Simulation summary

| crystal | symmetry | system | theory | computed direct band gap [eV] | measured |
|---|---|---|---|---|---|
| Li2BiNbO6 | Amm2 | - | AM05 | 0.382 | - |
| CsCl-type cesium auride | - | -2.4% uniaxial strain along [001] | r2SCAN+D3(BJ) | 1.709 | - |
| trigonal InGaP2 | #156 | +1% uniaxial strain along [0001] | PBEsol | 0.579 | unstrained InGaP2 (alloy, F-43m): band gap = 1.9 eV (295 K) |
| akimotoite (magnesium metasilicate) | #148 | +2% uniaxial strain along [0001], other dimensions held | HSE06@PBE | 7.881 | unstrained MgSiO3 (enstatite, Pbca): band gap = 8.8 eV (300 K, normal-incidence specular reflectance) |